La2GeCl2 in R-3m, No. 166, temperature: 300
functional: r2SCAN+D4
lattice thermal conductivity along the most conductive direction at 300 K (dispersion-corrected r2SCAN): 7.2 W m-1 K-1
lowest principal lattice thermal conductivity at 300 K from the phonon Boltzmann equation with r2SCAN force constants: 0.70 W m-1 K-1
lattice thermal conductivity anisotropy κ_max/κ_min at 300 K (dispersion-corrected r2SCAN): 10.3
average lattice thermal conductivity κL at 300 K without isotope scattering (Boltzmann transport equation, r2SCAN): 5.12 W m-1 K-1
mean relative phonon linewidth at 300 K (dispersion-corrected r2SCAN): 1.2 %
coherence fraction κC/(κP + κC) at 300 K from r2SCAN BTE calculations: 1 %

LiMnSb in P4/nmm, No. 129
functional: r2SCAN+rVV10
largest atomic magnetic moment: 4.00 μB
saturation magnetic polarisation Js: 0.00 T
energetic preference for ferromagnetism over the lowest-lying alternative ordering: -318 meV per magnetic atom

TlPaO4 in R-3m, No. 166
functional: r2SCAN meta-GGA
formation energy: -2.5 eV per atom

Rb2Nb3Sn5I in P-6m2, No. 187
functional: r2SCAN meta-GGA
magnetization M: 0.1 Bohr magnetons per atom

CaAg in Cmcm, No. 63
functional: anisotropic Eliashberg theory in PBEsol
critical temperature within the anisotropic Migdal–Eliashberg formalism: 0.0 K

RbHTe in P63mc
functional: HSE06 hybrid DFT
calculated energy band gap: 3.3 eV

Cu2NiSiO5 in C2/m
functional: r2SCAN+U
crystal density: 4.82 g/cm3
ΔE vs. competing phases: 42 meV/atom

AlPO4 in I-43d, No. 220
functional: r2SCAN, of the electrons alone, at long wavelengths
Δn: 0.000
index of refraction: 1.462
expt.: AlPO4 (berlinite, P3121): refractive index 1.524 (mean of ordinary and extraordinary indices, wavelength not clearly stated)

Cs3InF6 in P2_1/c, No. 14
functional: r2SCAN meta-GGA
formation energy: -3.0 eV per atom

orthorhombic LaLuO3
functional: r2SCAN meta-GGA
calculated lowest direct bandgap: 4.65 eV
expt.: optical gap 5.6 eV (perovskite)

L12 Pd3Au
functional: DFT (PBEsol)
crystal density: 14.16 g/cm3
total DOS at the Fermi energy: 1.49 per eV per atom

Sc2CCl in P6_3/mmc, No. 194
functional: r2SCAN meta-GGA
crystal density: 3.62 g/cm3
ΔE vs. competing phases: -13 meV/atom
cohesive energy Ec: 5.64 eV per atom
total DOS at the Fermi energy: 0.48 per eV per atom

Sc2Mo3Sn4 in Immm, No. 71
functional: r2SCAN meta-GGA
atomic volume: 21 Å³ per atom

MgCl2 in Pnma, No. 62
functional: r2SCAN+rVV10
crystal density: 2.43 g/cm3
ΔE vs. competing phases: 8 meV/atom
cohesive energy Ec: 3.70 eV per atom
expt.: MgCl2 (R-3m): cohesive energy 256.9 kcal/mol, or 3.713 eV per atom; MgCl2 (hexagonal, R-3m): density 2.325 g/cm³ (observed)

Al(SeH)Se in Pm, No. 6
functional: r2SCAN+D4
crystal density: 3.47 g/cm3
ΔE vs. competing phases: 8 meV/atom

TlC2O2 in C2/m, No. 12
functional: HSE06, on the structure from r2SCAN
optical dielectric constant ε∞ calculated with HSE06: 4.00

SrMgSi in Pnma
functional: r2SCAN meta-GGA
crystal density: 3.05 g/cm3
ΔE vs. competing phases: 12 meV/atom
cohesive energy Ec: 3.19 eV per atom

Bi(BF4)F2 in P1, No. 1
functional: r2SCAN, of the electrons alone, at long wavelengths
Δn: 0.106
index of refraction: 1.600

BiCd2O2(AsO4) in Cmc2_1, No. 36
functional: r2SCAN meta-GGA
highest hole effective mass in any crystal direction: 36.99 m₀
splitting between the top two valence bands at the VBM: 0.08 eV
minimum energy separation to the next conduction band for states near the CBM: 1.22 eV
closest approach in energy of the top valence band to the next lower band around the VBM: 0.00 eV
energy of the lowest opposite-spin conduction state above the conduction band minimum: 0.00 eV
splitting between the spin-up and spin-down valence band maxima: 0.00 eV

Y2CdS4 thiospinel
functional: r2SCAN meta-GGA
conduction-band density of states effective mass: 0.27 m₀
electron effective mass in the lightest direction: 0.28 m₀
electron effective mass in the heaviest direction: 0.28 m₀
energy of the next band above the CBM at the same k-point, relative to the CBM: 1.16 eV
density of states effective mass of holes mdh: 2.77 m₀
hole effective mass in the lightest direction: 1.09 m₀

LiInGeS4 in I-4, No. 82
functional: r2SCAN+rVV10
atomic volume: 22 Å³ per atom

RbCaI3 in Pnma, No. 62
functional: r2SCAN meta-GGA
crystal density: 3.84 g/cm3
ΔE vs. competing phases: 10 meV/atom
cohesive energy Ec: 3.14 eV per atom

Na3AsS3 in P2_13, No. 198
functional: r2SCAN+rVV10
atomic volume: 22 Å³ per atom
expt.: volume 22.45 Å³/atom (diffraction)

Cu4Zn3Ga in Im-3m, No. 229
functional: r2SCAN meta-GGA
formation energy: -0.1 eV per atom

Ba2CaBr6 in P-62m, No. 189
functional: HSE06 hybrid DFT
calculated lowest direct bandgap: 4.47 eV

Cu4SnP10 in R3m, No. 160
functional: r2SCAN meta-GGA
formation energy: -0.2 eV per atom

chalcopyrite ZnSnAs2, element: Sn
functional: r2SCAN+rVV10, harmonic
r2SCAN frequency of the lowest optical mode at Γ (negative values denote imaginary frequencies): 64 1/cm
ω_max(Γ) (r2SCAN, no LO-TO splitting): 241 1/cm
lowest cell-doubling phonon frequency (r2SCAN, negative if imaginary): 49 1/cm
r2SCAN most negative phonon frequency (0 if no imaginary modes): 0 1/cm
max. phonon freq. (r2SCAN): 243 1/cm
r2SCAN phonon frequency averaged over all modes: 159 1/cm

double perovskite Pb2MgTeO6 in Fm-3m, No. 225
functional: HSE06 hybrid DFT
calculated lowest direct bandgap: 4.22 eV

Li5SbO5 in C2/m, No. 12
functional: r2SCAN+rVV10
formation energy: -2.1 eV per atom

K3HTe in Pm-3m
functional: HSE06 hybrid DFT
calculated energy band gap: 3.9 eV

KNaAu2H6 in Cmme
functional: r2SCAN with independent particles and HSE06's gap
photovoltaic efficiency limit for an absorber thickness of 50 nm: 21.7 %

MgPH in C2, No. 5
functional: r2SCAN meta-GGA
maximum thickness-extensional electromechanical coupling k_t²: 0.7 %
piezoelectric charge coefficient d33 along the direction of its maximum: 2.7 pC/N
piezoelectric coefficient e33 along the direction of its maximum: 0.18 C m⁻²
largest thin-film transverse piezoelectric coefficient e31,f: 0.37 C m⁻²
maximum piezoelectric voltage constant g33: 35.9 mV m/N
highest thin-film figure of merit for energy harvesting (e31,f²/ε): 1.6 GPa